Task: estimate the PET-OMat-S (machine-learned potential) result for cubic CdF2 (-1% (111) biaxial strain).
Answer: volume per atom 13.7 Å^3/atom
Experiment gives unstrained CdF2 (Fm-3m) a volume of 13.03 Å³/atom (diffraction).

Task: estimate the HSE06@PBE result for PbCdSe2 (space group R3m).
Answer: calculated energy band gap 1.66 eV

Q: What does PBE+D3(BJ) give for SbSe4V (space group P-6m2, No. 187) (lattice fixed to that of SbVS4)?
A: The magnetic moment is 0.11 Bohr magnetons per atom.

Task: estimate the r²SCAN result for Ba2IrO4 (space group I4/mmm, No. 139) (+3% uniaxial strain parallel to [100]).
Answer: volume per atom 15.6 Å^3/atom